formula  symmetry  theory  bulk modulus B [GPa]  observed
hexagonal indium nitride  -  PBE  122  bulk modulus 144 GPa (wurtzite, X-ray diffraction)
rhombohedral HgZnSeTe  R3m, #160  PBE  42  -
rhombohedral NaLiTaNbO6  R3, #146  PBE  58  -
SnSi5C3Ge3  P3m1  SevenNet-l3i5 (machine-learned potential)  102  -
zhangpeishanite (BaFCl)  -  PET-MAD-S 1.6 (machine-learned potential)  45  bulk modulus 45 GPa (powder, high-pressure X-ray diffraction)
La2MnGa6  Fm-3m  MACE-MPA-0 (machine-learned potential)  60  -
tetragonal Mg2CdHg2S5  I-4m2, #119  LDA  64  -
tetragonal B2PN  P-4m2, #115  LDA  237  -
epsilon-indium sulfide  -  MACE-MPA-0 (machine-learned potential)  77  In2S3 (I41/amd): bulk modulus 63 GPa (powder, high-pressure X-ray diffraction)
cubic Ag4I3Br  Pm-3m, #221  GFN1-xTB (tight binding)  59  -
cubic Ga4AsN3  P-43m, #215  PET-OMAD-S (machine-learned potential)  132  -
hexagonal Y2ScAlO6  P-6m2, #187  PBEsol  171  -
monoclinic HfZrCl8  P2, #3  PBE+D3(BJ)  12  -
triclinic PdBiSb  P-1, #2  LDA  77  -
monoclinic Nb4AsP3  C2, #5  MACE-MPA-0 (machine-learned potential)  203  -
orthorhombic Co4Pt3Cu5  Pmm2, #25  EAM (force field)  162  -